formula, space group, case, expt., functional, result
(111)-oriented alpha′-Ag₃In surface, -, 7.3-Å-thick slab, -, PBE+D3(BJ), density of states within about 0.2 eV of the Fermi level 0.441 states/eV per atom
zinc-blende SiGe, F-43m, -, -, PBEsol, volume 21.2 Å³ per atom
monoclinic ordered BeZn₀.₅Cd₀.₅O₂, Pm, "neutral beryllium-site vacancy (site 1 of 2), 32 atoms per supercell", -, PBE, net spin moment of the cell 2 μB; largest spin moment on one atom 0.527 μB
(110)-oriented orthorhombic intermetallic CoPt₂Cu surface, Pmmm, 6.5-Å-thick slab, -, SevenNet-l3i5 (machine-learned potential), surface energy 1.67 J/m²
(001)-oriented β-tin elemental silicon surface, I4₁/amd, 7.9-Å-thick slab, -, LDA, mean distance to the nearest neighbour 2.424 Å; distance between the film's outermost nuclei 6.738 Å; shortest distance between two atoms 2.407 Å
orthorhombic titanium vanadium silicide (TiVSi₄), F222, -, -, PBEsol, volume 13.2 Å³ per atom
HfZrN2, Pmmn, "(001) surface, 5.5 Å film", -, PBE, work function 3.51 eV
Cd2SSe, R3m, "(11-20) surface, 4.2 Å film", -, AM05, theoretical band gap 2.27 eV
(100)-oriented monoclinic tungsten diphosphide surface, C2/m, 11.2-Å-thick slab, -, PBE, surface energy 1.52 J/m²
rhombohedral potassium rubidium gold antimonide (KRb₂Au₃Sb₂), R3̄m, -, -, LDA, mean electron effective mass 0.16 electron masses
iron monoboride, -, "(001)-oriented slab, thickness ≈ 7 Å, Ga substituted for the outermost B", -, RPBE, density of states within about 0.2 eV of the Fermi level 0.649 states/eV per atom; spin polarisation near the Fermi level -29.72 %; largest spin moment on one atom 1.738 μB
stishovite (silicon(IV) oxide), -, "(110) surface plane, 12.0-Å-thick slab", "bulk SiO2 (P42/mnm): optical gap = 8.75 eV (single crystal, 290 K, optical absorption threshold)", HSE06, theoretical band gap 5.63 eV